Calculated properties

Calculations on SrAl4S7 (C2/c) (+2% uniaxial strain along [010], other dimensions held) with PBEsol (remark: without LO-TO splitting) yield a highest zone-center phonon frequency of 511 cm⁻¹.

Calculations on CuAlSe2 (P42/m) with PET-OMAD-S (machine-learned potential) yield an elastic constant C44 of 0.76 GPa, a Poisson's ratio (Hill average) of 0.347, a longitudinal speed of sound in a polycrystal of 2.115 km/s, a transverse speed of sound in a polycrystal of 1.024 km/s and an elastic Debye temperature of 117.8 K.

Calculations on Cu₂AgPSe₄ (I-42m) with PET-MAD-S 1.6 (machine-learned potential) yield a bulk modulus of 61 GPa.

Calculations on GaZnCu (P-62m) with PET-OMat-S (machine-learned potential) (remark: without LO-TO splitting) yield a highest zone-center phonon frequency of 199 cm⁻¹.

With PBEsol, we obtain for HgRbCsTe (F-43m) (remark: doubtful: two programs disagree under PBEsol) an extinction coefficient at 589 nm of 0.849.

With r²SCAN, we obtain for Hg₃MgS₂Te₂ (Amm2) a density of 6.571 g/cm³, a mean distance to the nearest neighbour of 2.615 Å, a lattice constant a of 4.421 Å, a lattice constant b of 8.800 Å, a lattice constant c of 12.28 Å and a mean distance from the Mg site to its 4 nearest neighbours of 2.642 Å.

Calculations on CuHf₄GeC₂ (P-6m2) with PET-OMAD-S (machine-learned potential) yield a formation energy of -0.70 eV per atom.

Calculations on Na3WO3F3 (R3) with PBEsol yield an elastic constant C33 of 66.63 GPa, an elastic constant C44 of 25.78 GPa, a Poisson's ratio (Hill average) of 0.274, a longitudinal speed of sound in a polycrystal of 4.257 km/s, a transverse speed of sound in a polycrystal of 2.376 km/s and an elastic Debye temperature of 331.9 K.

With PBEsol, we obtain for Na2MgSnSe4 (I-4) (at 2 GPa) a lowest optical phonon at the zone centre (negative if imaginary) of 51.81 cm⁻¹, a mean electronic relative permittivity of 5.782, a long-wavelength refractive index (mean over directions) of 2.405 and a birefringence (extraordinary less ordinary index) of -0.055.

Calculations on VC (Cmcm) with HSE06 (remark: doubtful: it relaxed to a cell whose proportions differ from the given one's by over 8%) yield a formation energy of -0.08 eV per atom. When VC (Fm-3m) is measured, the formation enthalpy is -24.35 kcal/mol (298 K, sample of questionable purity and stoichiometry, combustion calorimetry).

Calculations on Pt₄Cu (I4/m) (-0.8% biaxial strain in the (001) plane) with HSE06 yield a density of states within about 0.2 eV of the Fermi level of 0.726 states/eV per atom, an energy relative to the unstrained cell of 1.155 meV/atom and a mean in-plane stress, positive in tension of -1.227 GPa.

With r²SCAN, we obtain for AgAuCaGe₂ (I-4m2) (remark: without LO-TO splitting) a highest zone-center phonon frequency of 253 cm⁻¹.

With HSE06, we obtain for SnHfO₄ (I4₁/amd) a theoretical band gap of 4.33 eV.

With PET-OMAD-S (machine-learned potential), we obtain for Sn₂Pb₃SeTe₄ (I4mm) a volume of 31.5 Å³ per atom.

With HSE06, we obtain for Cd₃PdIr₂ (Cmmm) a theoretical band gap of 0.00 eV.

With HSE06, we obtain for NaGeAs (P6₃mc) (on the lattice of NaGeP) a theoretical smallest direct gap of 2.018 eV.

Calculations on Cu₂TaW (P-6m2) with r²SCAN+SOC yield a volume of 14.6 Å³ per atom.

Calculations on Hg₄SnSe₂Te₃ (R3m) with HISS yield a density of states within about 0.2 eV of the Fermi level of 0.197 states/eV per atom.

With PET-OMAD-S (machine-learned potential), we obtain for Rh₂RuSc₃ (P-3m1) a transverse speed of sound in a polycrystal of 2.911 km/s and an elastic Debye temperature of 384.2 K.

With GFN1-xTB (tight binding), we obtain for 2H-NbSe2 (P63/mmc) (+1.5% biaxial strain in the (0001) plane) a lowest optical phonon at the zone centre (negative if imaginary) of -39.99 cm⁻¹.

With rev-vdW-DF2, we obtain for WNb₄ (I4/m) (-0.75% biaxial strain in the (001) plane) a density of states within about 0.2 eV of the Fermi level of 1.129 states/eV per atom, an energy relative to the unstrained cell of 1.346 meV/atom and a mean in-plane stress, positive in tension of -1.974 GPa.

Calculations on Pt₃RuSr₈ (Pm-3m) with PBEsol yield a Poisson's ratio (Hill average) of 0.326, a longitudinal speed of sound in a polycrystal of 3.029 km/s, a transverse speed of sound in a polycrystal of 1.540 km/s and an elastic Debye temperature of 162.4 K.

Calculations on AlAs (+1% biaxial strain in the (111) plane) with DSH yield a theoretical smallest direct gap of 2.856 eV. Measurements on unstrained AlAs (zinc blende, F-43m) find a smallest direct gap of 2.9 eV (photoresponse of surface barrier contact).

Calculations on Al₃CoTi₂ (P4/mmm) (on the lattice of Mn2CoAl3) with PBEsol (remark: without LO-TO splitting) yield a highest zone-center phonon frequency of 476 cm⁻¹.

With LDA, we obtain for Ag4Cl3Br (I-42m) (remark: doubtful: it includes the strain energy of another functional's geometry) a formation energy of -0.41 eV per atom.

Calculations on InZrHf (P6₃/mmc) with r²SCAN yield a formation energy of -0.26 eV per atom.

With rVV10, we obtain for Al₂Ga₂Te₅S (Cm) a volume of 29.4 Å³ per atom.

Calculations on K2NaSc3Se6 (Cm) with RS-DDH yield a theoretical band gap of 2.56 eV.

With PBEsol, we obtain for Sn₂LiNaI₆ (R3) an elastic Debye temperature of 114.0 K.

Calculations on IrTaSi (F-43m) (-0.75% biaxial strain in the (001) plane) with r²SCAN yield an energy relative to the unstrained cell of 1.842 meV/atom and a mean in-plane stress, positive in tension of -2.251 GPa.

With r²SCAN, we obtain for Tl₂CaGeSe₄ (I-42m) a mean electron effective mass of 0.61 electron masses.

With PBEsol, we obtain for LaSe2 (Immm) (+2.25% biaxial strain in the (010) plane) an energy relative to the unstrained cell of 7.134 meV/atom and a mean in-plane stress, positive in tension of 1.736 GPa.